Simulation summary

crystal, space group, case, theory, remark, result, measured
CrPt2In, P4/mmm, -, PBEsol+DMFT, -, largest long-lived d-shell local moment in the paramagnetic state 4.240 μ_B; largest unscreened (instantaneous) d-shell local moment 4.340 μ_B, -
PtAu2AgIn2, R3m, at 6 GPa, HSE06, -, electronic density of states near the Fermi level (within about 0.2 eV) 0.302 states/eV per atom, -
NiPtFe6, P4/mmm, "P4/mmm-type order, 67% pairs of dissimilar atoms", AM05, -, magnetic moment per atom 2.1 μB/atom, -
Au2Ba4SbP, P2/m, -, LDA, -, calculated energy gap 0.3 eV, -
Ti3VCr2N2, P-3m1, -, N12, -, electronic density of states near the Fermi level (within about 0.4 eV) 1.056 states/eV per atom; near-EF spin polarization -6.67 %; maximum atom-resolved spin moment 1.917 μ_B, -
Y2SnC, P63/mmc, -, r2SCAN, -, K0 84 GPa, -
Pt3Sn2S5Se5, P3m1, under 4 GPa pressure, r2SCAN+D3(BJ), -, relative volume variation -9.154 %, -
tin monosulfide, Pm-3m, -, PET-MAD-S 1.6 (machine-learned potential), -, formation enthalpy -0.1 eV/atom, SnS (Pnma): formation enthalpy -100 kJ/mol (298 K)
Ni2Au3Ca, P6/mmm, keeping the BaAu3Ni2 lattice, r2SCAN+rVV10, -, magnetic moment per atom 0.1 μB/atom, -
Hf2SSe3, Fmm2, -, HSE06+D3(BJ), -, calculated energy gap 0.0 eV, "Hf2SSe3 (alloy, P-3m1): band gap 1.35 eV (300 K, optical absorption edge)"
cubic perovskite NbSrO3, Pm-3m, (111) plane strained biaxially by +1.6%, CHGNet 0.3.0 (machine-learned potential), -, mean atomic volume 14 Å³ per atom, unstrained NbSrO3 (Pnma): volume 13.07 Å³/atom (diffraction)
MnMgBa2O6, Fm-3m, -, CHGNet 0.3.0 (machine-learned potential), -, mean atomic volume 13 Å³ per atom, -
In2CuAuO2Se2, P-4m2, -, HSE06, doubtful: it includes the strain energy of another functional's geometry, formation enthalpy -0.6 eV/atom, -
Ni2PtCoSi4, I4mm, -, r2SCAN, -, lowest Γ-point phonon frequency excluding acoustic modes (imaginary reported as negative) 83.48 1/cm, -
C9H5N, P-1, -, rVV10, doubtful, average electron effective mass 2.04 m_0, -
Cu4Ti, I4/m, (001) plane strained biaxially by +4.5%, PET-OMat-S (machine-learned potential), -, strain energy per atom 11.13 meV/atom; ⟨σ∥⟩ (tension positive) 2.572 GPa, -
Sn6Cu3Ag2Co, P3m1, -, PBEsol, -, electronic density of states near the Fermi level (within about 0.4 eV) 0.431 states/eV per atom, -
CoIr4Mo3, Cmm2, -, r2SCAN, -, mean atomic volume 14 Å³ per atom, -
ZrFe2In, P4/mmm, -, LDA, -, mean atomic volume 14 Å³ per atom, -
pyrite-type lead dioxide, -, -, GAM, -, mean atomic volume 14 Å³ per atom, PbO2 (P42/mnm): volume 13.88 Å³/atom (diffraction)
IrTi7, Fm-3m, -, PBEsol, "doubtful: the average over energy may be far from the value at the Fermi level itself, and can even change the other way", electronic density of states near the Fermi level (within about 0.2 eV) 1.760 states/eV per atom, -
CuGaTeS, Cc, "+2% biaxial strain in the (001) plane, other dimensions held", r2SCAN, -, ⟨σ∥⟩ (tension positive) 2.706 GPa, -
Cs2SeI6, Fm-3m, -, PET-MAD-S 1.6 (machine-learned potential), -, K0 10 GPa, -
ScNbO4, Cmmm, -0.8% uniaxial strain along [100], r2SCAN, -, "hole conductivity effective mass (directional harmonic mean) 2.043 m_0; strain energy per atom 1.165 meV/atom; σ (uniaxial, tension positive) -3.432 GPa", -